{"formula": "Cs2O", "sg": "R-3m", "xc": "GW (G0W0@PBE)", "calculated minimum direct band gap [eV]": 1.421, "measured": "smallest direct gap = 2.2 eV (powder, 4.2 K, optical absorption)"}
{"formula": "ordered WS1.25Se0.75", "sg": "#6", "xc": "PBE+D3(BJ)", "calculated minimum direct band gap [eV]": 1.135}
{"formula": "GaN", "sg": "#194", "case": "at 3 GPa", "xc": "HSE06@PBE", "calculated minimum direct band gap [eV]": 2.755, "measured": "GaN (P63mc) at ambient pressure: band gap = 3.39 eV (bulk)"}
{"formula": "ZnCdNb2O7", "sg": "#74", "xc": "HSE06@PBE", "calculated minimum direct band gap [eV]": 3.755}
{"formula": "Mg4GeSiO8", "sg": "#156", "case": "+1.6% uniaxial strain along [0001], other dimensions held", "xc": "r2SCAN", "calculated minimum direct band gap [eV]": 4.595}
{"formula": "MgGeN2", "sg": "#156", "case": "-2.25% biaxial strain in the (0001) plane", "xc": "PBE0", "calculated minimum direct band gap [eV]": 2.324, "measured": "MgGeN2 (Pna21): band gap = 4.28 eV (film, optical transmittance)"}
{"formula": "ordered GaP0.25As0.75", "sg": "#160", "case": "-4.5% uniaxial strain along [0001]", "xc": "LAK", "calculated minimum direct band gap [eV]": 0.948, "measured": "GaP0.25As0.75 (alloy, F-43m): band gap = 1.72 eV (film, photoluminescence)"}
{"formula": "ordered Mg0.5Hg0.5S", "sg": "#115", "case": "on the lattice of CdHgS2", "xc": "LDA", "calculated minimum direct band gap [eV]": 0.717}
{"formula": "Lu2O2Se", "sg": "#164", "xc": "GW (G0W0@PBE)", "remark": "doubtful", "calculated minimum direct band gap [eV]": 3.398}
{"formula": "ordered Ga0.5Al0.5N", "sg": "#156", "case": "-0.5% biaxial strain in the (0001) plane", "xc": "HSE06@PBE", "calculated minimum direct band gap [eV]": 4.008}
{"formula": "YInAl6O12", "sg": "#1", "xc": "HSE03", "calculated minimum direct band gap [eV]": 5.125}
{"formula": "BiAlS3", "sg": "#161", "xc": "HSE06", "calculated minimum direct band gap [eV]": 2.561}
{"formula": "AlTaO4", "sg": "#13", "case": "at 3 GPa", "xc": "PBEsol", "calculated minimum direct band gap [eV]": 3.904}
{"formula": "anatase TiO2", "sg": "I41/amd", "case": "+3% biaxial strain in the (001) plane", "xc": "HSE06", "calculated minimum direct band gap [eV]": 3.845, "measured": "unstrained TiO2 (anatase, I41/amd): smallest direct gap = 3.98 eV (experiment quoted from earlier work)"}
{"formula": "PbSrZrSnO6", "sg": "#123", "xc": "PBEsol", "calculated minimum direct band gap [eV]": 2.308}
{"formula": "LiC", "sg": "#71", "case": "+3% biaxial strain in the (010) plane", "xc": "HSE06@PBE", "calculated minimum direct band gap [eV]": 4.714}